LiH3F4 in R32, rhombohedral by GGA-PBE -> theoretical density 1.94 g cm⁻³, decomposition energy ΔEd (compound minus competing phases) 16 meV/atom, cohesive energy 3.56 eV/atom
V4SiB4 in Immm, orthorhombic by GGA-PBE -> incompressibility 252 GPa
β-In(IO3)3 by r²SCAN+rVV10 -> E_f -0.66 eV/atom
ThUCu2Ga6 in P4mm by GGA-PBE -> E_f -0.31 eV/atom
HgAl2Te4 in I-42m, tetragonal by rev-vdW-DF2 -> theoretical density 5.63 g cm⁻³, decomposition energy ΔEd (compound minus competing phases) 9 meV/atom [expt.: HgAl2Te4 (defect chalcopyrite, I-4): density 5.81 g/cm³ (structure assignment uncertain)]
CaCuGe2O6 in C2/c by r²SCAN -> theoretical density 4.80 g cm⁻³, decomposition energy ΔEd (compound minus competing phases) 47 meV/atom, cohesive energy 5.01 eV/atom
Cu3MgCo4O12 in Im-3, cubic by r²SCAN -> largest atomic magnetic moment 0.16 μB, spontaneous magnetization 0.07 T, absolute value of the spin polarization at EF 90 %, lowest energy among non-FM spin configurations, referenced to FM 5 meV per magnetic atom
B20 ReSi by r²SCAN -> mean atomic volume 13.6 Å^3/atom [expt.: volume 13.61 Å³/atom (diffraction)]
CdBrF in Pmmn, orthorhombic by r²SCAN+rVV10 -> mean atomic volume 22.7 Å^3/atom
Zn2CrO4 in Fd-3m, cubic by r²SCAN+U -> E_f -1.76 eV/atom
Li3LuO3 in P-31m, trigonal by HSE06 -> calculated band gap 6.31 eV
CaNiO3 in R-3, rhombohedral by r²SCAN+U -> E_f -1.73 eV/atom
Eu4P2O in I4/mmm, tetragonal by r²SCAN+rVV10 -> calculated band gap 0.00 eV
LaNi in Cmcm, orthorhombic by r²SCAN -> theoretical density 7.22 g cm⁻³, decomposition energy ΔEd (compound minus competing phases) -16 meV/atom, cohesive energy 4.56 eV/atom, electronic density of states at the Fermi level N(EF) 0.79 per eV per atom
Y4CuCo3O12 in P-1, triclinic by r²SCAN+U -> theoretical density 6.25 g cm⁻³, decomposition energy ΔEd (compound minus competing phases) 7 meV/atom
FeCrCl4 in P-1, triclinic by r²SCAN+U -> theoretical density 2.94 g cm⁻³, decomposition energy ΔEd (compound minus competing phases) 15 meV/atom